First-principles data

HfW2Se8 (space group P-3m1) by rev-vdW-DF2 => volume per atom 28.5 Å3/atom
trigonal Zr$_5$SSe$_9$ (space group P3m1), -3% biaxial strain in the (0001) plane by PET-OMat-S+D3(BJ) (machine-learned potential) => volume per atom 23.0 Å3/atom
orthorhombic Cl$_3$F (space group Cmc2$_1$) by PET-MAD-S 1.6+D3(BJ) (machine-learned potential) => volume per atom 23.9 Å3/atom
tetragonal Al$_2$Te$_3$ (space group I4$_1$md) by r2SCAN => volume per atom 35.9 Å3/atom
tetragonal Ti$_3$MoAl$_2$ (space group P4/mmm), at 6 GPa by PET-MAD-S 1.6 (machine-learned potential) => volume per atom 15.4 Å3/atom
triclinic InGa$_3$Al$_2$As$_2$Sb$_4$ (space group P1) by r2SCAN => volume per atom 27.8 Å3/atom
Ca3V2O7 (space group I4/mmm) by CHGNet 0.3.0 (machine-learned potential) => volume per atom 12.0 Å3/atom
C6H10O6 (space group C2), at 2 GPa by rVV10 => volume per atom 8.0 Å3/atom [experimental value: C6H10O6 (C2) at ambient pressure: volume = 9.23 Å³/atom (296 K, diffraction)]
rhombohedral In$_6$MoO$_{12}$ (space group R-3) by r2SCAN+D3(BJ) => volume per atom 12.2 Å3/atom
tetragonal AgCuAl$_2$Se$_4$ (space group I-42m) by PBEsol (remark: doubtful: it relaxed to a cell whose proportions differ from the given one's by over 8%) => volume per atom 22.6 Å3/atom
hexagonal Bi$_2$Ge$_3$O$_9$ (space group P6$_3$/m), -3.6% biaxial strain in the (11-20) plane by rev-vdW-DF2 => volume per atom 14.3 Å3/atom [experimental value: unstrained Bi2Ge3O9 (P63/m): volume = 14.86 Å³/atom (diffraction)]
tetragonal Pd$_6$NiAl (space group P4/mmm) by optPBE-vdW => volume per atom 14.7 Å3/atom
triclinic Ga$_3$AlP$_2$SbAs (space group P1), at 2 GPa by PBEsol => volume per atom 22.1 Å3/atom
tetragonal Ba$_2$NiPtRu$_2$Ge$_4$ (space group P-4m2), +1.5% biaxial strain in the (001) plane by PBEsol => volume per atom 20.4 Å3/atom
In2Ga2AlSb5 (space group C2221) by PET-OMat-S+D3(BJ) (machine-learned potential) => volume per atom 31.2 Å3/atom
RuPt3Ni4Ge4 (space group P3m1) by PET-OMat-S (machine-learned potential) (remark: doubtful: it relaxed to a cell whose proportions differ from the given one's by over 8%) => volume per atom 14.5 Å3/atom
AuAg8 (space group I4/mmm), +0.5% biaxial strain in the (001) plane by GFN1-xTB (tight binding) => volume per atom 19.0 Å3/atom
MnS (space group P42/mnm), at 10 GPa by PBEsol => volume per atom 15.8 Å3/atom [experimental value: MnS (F-43m) at ambient pressure: volume = 21.95 Å³/atom (diffraction)]
tetragonal AlCrRh$_4$Ga$_2$ (space group P4/mmm) by PBEsol => volume per atom 13.3 Å3/atom
tetragonal Sn$_5$SSe$_3$Te (space group I4mm) by GAM => volume per atom 32.4 Å3/atom
tetragonal NaBaCdBi (space group P4/nmm) by HSE06 => volume per atom 34.4 Å3/atom
tetragonal Zr$_2$TiGe$_2$ (space group P4/mbm) by r2SCAN => volume per atom 18.5 Å3/atom
cubic TiGa$_7$ (space group Fm-3m), -0.5% biaxial strain in the (001) plane by r2SCAN => volume per atom 16.5 Å3/atom
cubic Rb$_2$LiAsF$_6$ (space group Fm-3m) by HSE06 => volume per atom 15.0 Å3/atom
tetragonal La$_3$Ni$_2$O$_6$ (space group I4/mmm), at 2 GPa by MACE-MPA-0 (machine-learned potential) => volume per atom 14.3 Å3/atom [experimental value: La3Ni2O6 (I4/mmm) at ambient pressure: volume = 13.83 Å³/atom (298 K, diffraction)]
triclinic C$_{20}$H$_{10}$N$_4$O$_2$ (space group P-1), at 2 GPa by r2SCAN+rVV10 => volume per atom 8.9 Å3/atom [experimental value: C20H10N4O2 (P-1) at ambient pressure: volume = 10.30 Å³/atom (296 K, diffraction)]
NiCo4Ge2 (space group R-3m), +1.5% biaxial strain in the (0001) plane by SevenNet-l3i5 (machine-learned potential) => volume per atom 12.6 Å3/atom
hexagonal IrGa$_2$Al$_6$ (space group P-62m) by WC => volume per atom 16.6 Å3/atom
UAl2 (space group Fd-3m) by r2SCAN (remark: doubtful) => volume per atom 19.0 Å3/atom
tetragonal CO$_2$ (space group P4$_2$/mnm), at 1.5 GPa by rev-vdW-DF2 => volume per atom 12.6 Å3/atom [experimental value: CO2 (Pa-3) at ambient pressure: volume = 14.82 Å³/atom (150 K, diffraction)]
TaNb4TiC3 (space group Cm) by SevenNet-0 (machine-learned potential) => volume per atom 14.1 Å3/atom
tetragonal BaMgAsF (space group P4/nmm) by r2SCAN => volume per atom 23.1 Å3/atom